| Compound | Symmetry | Case | Functional | Remark | Result | measured |
|---|---|---|---|---|---|---|
| GeS | P63/mmc | - | rev-vdW-DF2 | - | D_calc 4.275 g/cm^3; average nearest-neighbor distance 2.736 angstrom; cell length a 3.734 angstrom; c 6.737 angstrom; minimum Ge–neighbor distance d_min 2.736 angstrom | GeS (amorphous): density 3.31 g/cm³ (freshly precipitated powder) |
| B1 NaF | - | - | LDA | - | polycrystalline Poisson's ratio ν (Hill average) 0.249; v_L (polycrystal) 6.065 km/s; polycrystalline transverse sound velocity 3.507 km/s; θ_D from the mean sound velocity 512.5 K | Poisson's ratio 0.24 (single crystal, 300 K, isotropic average of handbook single-crystal elastic constants), longitudinal speed of sound 5.67 km/s (298 K), transverse speed of sound 3.33 km/s (isotropic speed), Debye temperature 492 K (from elastic constants at 4.2 K) |
| monoclinic Sc₃CoBC₃ | Cm | - | r2SCAN | - | DOS within ~0.2 eV of E_F 0.415 states/eV per atom | - |
| wurtzite BSb | - | - | PBE | - | compression modulus 99 GPa | - |
| cubic Pb | Im3̄m | - | PBEsol | - | atomic volume 30.5 A^3/atom | Pb (Fm-3m): volume 30.32 Å³/atom (diffraction) |
| monoclinic ZnWO₄ | - | - | HSE06@PBE | - | calculated E_g^dir 4.777 eV | - |
| B2 YRh | - | - | PBE | - | v_L (polycrystal) 4.457 km/s; polycrystalline transverse sound velocity 2.115 km/s; θ_D from the mean sound velocity 260.1 K | - |
| Ag2CuIn3Sn2 | Pm | - | PBE | - | DOS within ~0.2 eV of E_F 0.377 states/eV per atom | - |
| hexagonal CuInO₂ | P6₃/mmc | in the unit cell of CuGaO₂ | PBEsol | - | lowest optical-branch frequency at the BZ center (negative for an imaginary mode) -44.41 cm-1; average ε_∞ 5.778; directionally averaged long-wavelength refractive index 2.404 | - |
| cubic ordered CuBr₀.₇₅Cl₀.₂₅ | Pm3̄m | - | PET-MAD-S 1.6 (machine-learned potential) | - | atomic volume 18.4 A^3/atom | - |
| orthorhombic AlGa₂N₃ | Imm2 | (001) biaxial strain, ε_∥ = +1.5%, ε_⊥ = 0 | PBE0@PBE | - | calculated band gap 4.19 eV | AlGa2N3 (alloy, P63mc): band gap 4.09 eV (film, photoluminescence peak) |
| In4NP2As | Amm2 | at 8 GPa | PBEsol | - | DOS within ~0.2 eV of E_F 0.112 states/eV per atom | - |
| Sn2CGe | P3m1 | - | PET-OMat-S (machine-learned potential) | - | C44 29.13 GPa; polycrystalline Poisson's ratio ν (Hill average) 0.304; empirical Vickers hardness estimate 4.245 GPa; v_L (polycrystal) 4.124 km/s; polycrystalline transverse sound velocity 2.189 km/s; θ_D from the mean sound velocity 256.9 K | - |
| trigonal Ga₄TeSe₂S | P3m1 | uniaxially strained by -1% along [112̄0] | PBE+D3(BJ) | - | atomic volume 25.1 A^3/atom | - |
| Li2NbSe2 | P-4m2 | +1.6% biaxial strain in the (001) plane | BLYP | - | atomic volume 22.4 A^3/atom | - |
| trigonal HfV₄S₅Se₅ | P3m1 | - | PBE+D3(BJ) | doubtful | net magnetic moment μ 0.23 μB per atom | - |